Computed values

cubic RhCa4 (Pm-3m) by DFT (r2SCAN) => Rh 4d PDOS per atom integrated over occupied states 9.2, centroid of the occupied Rh 4d PDOS (EF = 0) -1.84 eV
rhombohedral In7Mg2Sr3 (R-3m) by DFT (r2SCAN) => nearest-neighbour Mg–In distance 2.98 angstrom, shortest In–In distance 3.08 angstrom, nearest-neighbour Sr–In distance 3.60 angstrom, nearest-neighbour Sr–Mg distance 3.65 angstrom
orthorhombic Pu2K3O7 (Cmc2_1) by r²SCAN+U => K 3p PDOS per atom integrated over occupied states 6.0, occupied K 3p band centre relative to the VBM -12.31 eV, Pu 6d PDOS per atom integrated over occupied states 1.6, occupied Pu 6d band centre relative to the VBM -3.31 eV, Pu 5f PDOS per atom integrated over occupied states 4.7, occupied Pu 5f band centre relative to the VBM -1.91 eV
monoclinic PuLiO2 (P2_1/c) by r²SCAN+U => modulus of the Pu atomic spin moment with SO coupling 4.15 μ_B
triclinic C7H13O8N (P1) by r²SCAN+rVV10 => volume 8 Å³ per atom; vs experiment: volume 8.84 Å³/atom (293 K, diffraction)
BaNiCuSi (P-6m2) by DFT (r2SCAN) => incompressibility 73 GPa
rhombohedral IrRh2RuLa6 (R3) by DFT (r2SCAN) => ruthenium electric field gradient (Vzz) -5.74 ×10²¹ V/m², asymmetry parameter of the electric field gradient at Ru 0.00, size of the Ru NMR quadrupolar coupling CQ 63.9 MHz, highest-frequency Ru NQR line 19.2 MHz
orthorhombic SnAg2SeS2 (Cmc2_1) by r²SCAN+rVV10 => average volume of silver atoms by Bader partitioning 22.7 Å3, average volume of tin atoms by Bader partitioning 20.2 Å3, average volume of selenium atoms by Bader partitioning 31.6 Å3, average volume of sulfur atoms by Bader partitioning 26.8 Å3
K3Cr3TiO8 (R-3m) by r²SCAN+U => E_form -2.4 eV/atom
monoclinic In2Au7Ge2 (C2/m) by DFT (r2SCAN) => average volume of gold atoms by Bader partitioning 21.3 Å3, average volume of indium atoms by Bader partitioning 17.4 Å3, average volume of germanium atoms by Bader partitioning 16.6 Å3
trigonal ScNa2Cs3F9 (P-3m1) by DFT (r2SCAN) => DOS at the Fermi level 0.35 per eV per atom
Ag4In5 (C2/m) by DFT (r2SCAN) => energy width ΔE of the hyperbolic window 0.00 eV, mean imaginary part of the interband dielectric function from 800 to 2500 nm 63
B2 RhFe (Pm-3m) by DFT (r2SCAN) => volume 13 Å³ per atom; vs experiment: volume 13.41 Å³/atom (diffraction)
monoclinic In2Pd8La (C2/m) by DFT (r2SCAN) => lanthanum electric field gradient (Vzz) -3.95 ×10²¹ V/m², asymmetry parameter of the electric field gradient at La 0.44, size of the La NMR quadrupolar coupling CQ 19.7 MHz, highest-frequency La NQR line 4.14 MHz, indium electric field gradient (Vzz) -5.52 ×10²¹ V/m², asymmetry parameter of the electric field gradient at In 0.53
TlYHgF6 (P312) by DFT (r2SCAN) => Tl 6s PDOS per atom integrated over occupied states 1.9, occupied Tl 6s band centre relative to the VBM -1.53 eV, Tl 6p PDOS per atom integrated over occupied states 0.3, occupied Tl 6p band centre relative to the VBM -2.83 eV, Y 4d PDOS per atom integrated over occupied states 1.0, occupied Y 4d band centre relative to the VBM -3.29 eV
orthorhombic AlAu8Mg2 (Immm) by DFT (r2SCAN) => plasma frequency ωp 6.24 eV, root-mean-square Fermi velocity 9.67 ×10⁵ m/s, resistivity–mean free path product (ρλ) 13.0 ×10⁻¹⁶ Ω m², smallest intraband plasma frequency 5.39 eV, plasma frequency along the direction where it is highest 6.99 eV, resistivity × MFP along the best axis 10.7 ×10⁻¹⁶ Ω m²